K3NaN4I2 (#8) by r2SCAN -> average I-site bond length (6 nearest neighbors) 3.386 Å
Fr2Tl2IBr3 (Pm) by r2SCAN (remark: doubtful) -> reciprocal of the direction-averaged inverse hole effective mass 1.311 m0
β1-Cu3Al, +1% uniaxial strain along [001] by PET-OMAD-S (machine-learned potential) -> ΔE vs. the undeformed cell 0.026 meV per atom, uniaxial stress (tension positive) 0.056 GPa
BaMnSnSb (#63) by rMS-RPBEl -> DOS near EF (about ±0.2 eV) 0.565 states/eV per atom, near-EF spin polarization -27.87 %, largest local spin magnetic moment μ_spin 3.961 Bohr magnetons
InGaAl4P6 (P3m1) by PBEsol -> speed of sound (shear waves, polycrystal) 3.680 km s⁻¹, Debye temperature from elastic constants 441.3 K
SbInO3 (#62) by r2SCAN -> theoretical density 7.017 g/cc, mean nearest-neighbor separation 2.055 Å, a-axis length 6.158 Å, lattice parameter b 8.007 Å, cell parameter along the c axis 5.464 Å, mean separation ⟨d⟩ between antimony and its 3 closest neighbors 2.032 Å
Sc9Hf2Zr (#71) by HSEsol -> calculated band gap 0.00 eV
Li2PdH4 (#139) by SevenNet-l3i5 (machine-learned potential) -> C11 67.01 GPa, C12 21.29 GPa, C13 16.22 GPa, C33 49.97 GPa, C44 -0.18 GPa
NiCoS2 (#115) by r²SCAN+rVV10 (remark: not the ground state; without LO-TO splitting) -> top zone-centre optical mode 343 1/cm
LiAg2NbS4 (#111) by PBEsol -> G_Hill 10.82 GPa, VRH Young's modulus 27.68 GPa, C11 66.91 GPa, C12 9.52 GPa, C13 4.02 GPa, C33 32.15 GPa
SrLaAg2As2 (#164) by HSE06 -> C33 71.80 GPa, C44 31.26 GPa, Hill-averaged Poisson ratio 0.270, speed of sound (longitudinal, polycrystalline) 3.997 km s⁻¹, speed of sound (shear waves, polycrystal) 2.242 km s⁻¹, Debye temperature from elastic constants 255.7 K
WIr2Si2 (P-3m1) by r²SCAN+rVV10 -> DOS near EF (about ±0.2 eV) 0.616 states/eV per atom
ErLuV2O8 (#82) by PBEsol -> V/N 11.3 Å^3/atom
Sn3SiGe4 (Cm), -1.5% uniaxial strain along [001] by HSE06 -> DOS near EF (about ±0.2 eV) 0.036 states/eV per atom, ΔE vs. the undeformed cell 1.697 meV per atom, uniaxial stress (tension positive) -1.367 GPa
HfNb2Mo3 (Cmmm) by HSEsol -> calculated band gap 0.00 eV
lithium aluminum diselenide (LiAlSe2) (#164) by r2SCAN -> E_f -1.19 eV atom⁻¹
MnCoSi4 (P4/mmm) by MACE-MPA-0 (machine-learned potential) -> incompressibility 169 GPa
La4Pt (P2/m) by HSE06 -> frequency of the lowest Γ-point optical mode (negative values denote imaginary frequencies) 35.91 1/cm
HfGeSi2O8 (#71) by PBEsol -> incompressibility 254 GPa
LaLuV2O8 (I-4m2), -0.5% biaxial strain in the (001) plane by r2SCAN -> static dielectric constant κ 12.6
Lu3ScB8 (#191), +2% biaxial strain in the (11-20) plane by MACE-MPA-0 (machine-learned potential) -> V/N 11.2 Å^3/atom
Be2PN3 (#36) by r2SCAN -> a-axis length 8.428 Å, lattice parameter b 4.873 Å, cell parameter along the c axis 4.564 Å, theoretical density 3.225 g/cc, mean nearest-neighbor separation 1.660 Å, shortest P–X distance (X in the first shell) 1.607 Å; vs observed: a = 8.461, b = 4.878, c = 4.569 Å (powder X-ray diffraction, on the paper's own axes)
Fe2Co2PtNi (#123) by r2SCAN -> a-axis length 2.857 Å, cell parameter along the c axis 8.874 Å, theoretical density 11.08 g/cc, mean nearest-neighbor separation 2.452 Å
Al4PAs3 (P-4m2), +2% biaxial strain in the (001) plane by r2SCAN (remark: without LO-TO splitting) -> top zone-centre optical mode 423 1/cm